C12H8O14Sr2 (P-1): theory against experiment

Volume
- calculated, r2SCAN+rVV10: 10.74 Å³/atom
- experiment: 11.08 Å³/atom (295 K, diffraction)